At the PET-MAD-S 1.6+D3(BJ) (machine-learned potential) level, cubic Pt1 Si1 Zr1 [F-43m] (-1% (001) biaxial strain) (remark: without LO-TO splitting) shows a highest Γ-point phonon frequency of 290 cm^-1. At the GGA-PBE level, trigonal Cu2 In1 O4 Sc1 [P-3m1] (remark: without LO-TO splitting) shows a highest Γ-point phonon frequency of 699 cm^-1. According to revPBE, rock-salt CrN [Fm-3m] (remark: not the ground state; doubtful; without LO-TO splitting) has a highest Γ-point phonon frequency of 185 cm^-1. When CrN (Fm-3m) is measured, the highest zone-centre phonon is 403 cm⁻¹ (film, 300 K, far-infrared ellipsometry). According to GGA-PBEsol, NaLiCu2Se2 [P4mm] (+1.5% uniaxial strain along [001]) (remark: without LO-TO splitting) has a highest Γ-point phonon frequency of 224 cm^-1. According to SevenNet-0 (machine-learned potential), a 2D sheet of indium(II) sulfide (InS) (same cell size and shape as InSe) (remark: without LO-TO splitting) has a highest Γ-point phonon frequency of 267 cm^-1. According to MACE-MPA-0+D3(BJ) (machine-learned potential), tetragonal Al2 Ba1 O6 Ti1 [I-42m] (remark: without LO-TO splitting) has a highest Γ-point phonon frequency of 746 cm^-1. According to rigid-ion Morse (force field), ZrTiO4 [Cmmm] (-0.8% biaxial strain in the (100) plane) (remark: without LO-TO splitting) has a highest Γ-point phonon frequency of 928 cm^-1. Experiment gives unstrained ZrTiO4 (alloy, Pbcn) a highest zone-centre phonon of 799 cm⁻¹ (Raman spectroscopy). According to GGA-PBE, tetragonal C1 Cr1 N1 Ti1 [P4/mmm] (remark: not the ground state; without LO-TO splitting) has a highest Γ-point phonon frequency of 579 cm^-1. At the GGA-PBEsol level, anatase hafnium dioxide [I4_1/amd] (remark: without LO-TO splitting) shows a highest Γ-point phonon frequency of 656 cm^-1. In experiments on HfO2 (P21/c), the highest zone-centre phonon is 773 cm⁻¹ (Raman scattering). At the r²SCAN level, rock-salt indium mononitride [Fm-3m] (remark: without LO-TO splitting) shows a highest Γ-point phonon frequency of 288 cm^-1. When InN (F-43m) is measured, the highest zone-centre phonon is 457 cm⁻¹ (film, Raman scattering). At the GGA-PBEsol level, monoclinic Al1 Cu2 In1 O4 [C2/m] (-0.5% (001) biaxial strain) (remark: without LO-TO splitting) shows a highest Γ-point phonon frequency of 714 cm^-1. At the MACE-MPA-0 (machine-learned potential) level, rhombohedral Al1 In1 O3 [R3m] (biaxially strained by -2.25% in the (10-10) plane, cell otherwise fixed) (remark: without LO-TO splitting) shows a highest Γ-point phonon frequency of 670 cm^-1.